First-principles data

CuH3IO6·H2O (#19)
functional: HSE06
largest absolute integrated magnetization in any Cu atomic sphere: 0.77 μ_B

manganese selenite (#14)
functional: HSE06
largest absolute integrated magnetization in any Mn atomic sphere: 4.21 μ_B
experimental value: MnSeO3 (Pnma): ordered moment 4.64 μB (for Mn, 2.6 K, neutron powder diffraction)

rubidium chromium tin chloride RbCrSn2Cl8 (#2)
functional: HSE06
largest absolute integrated magnetization in any Cr atomic sphere: 2.75 μ_B

V3O5 (P2/c)
functional: HSE06
largest absolute integrated magnetization in any V atomic sphere: 1.53 μ_B
experimental value: ordered moment 0.67 μB (for V, 1.5 K, neutron powder diffraction)

C30H22Cl4CuN8O4 (#2)
functional: HSE06
largest absolute integrated magnetization in any Cu atomic sphere: 0.70 μ_B

thallium nickel ruthenium oxide TlNiRu2O8 (#12)
functional: HSE06
largest absolute integrated magnetization in any Ni atomic sphere: 1.63 μ_B
largest absolute integrated magnetization in any Ru atomic sphere: 0.60 μ_B
largest absolute integrated magnetization in any O atomic sphere: 0.17 μ_B

Zn3V2Si4O14 (#15)
functional: HSE06
largest absolute integrated magnetization in any V atomic sphere: 1.51 μ_B

CaFeCmHfO6 (F-43m)
functional: HSE06
largest absolute local magnetic moment on Cm (within atomic spheres): 6.79 μ_B
largest absolute integrated magnetization in any Fe atomic sphere: 4.02 μ_B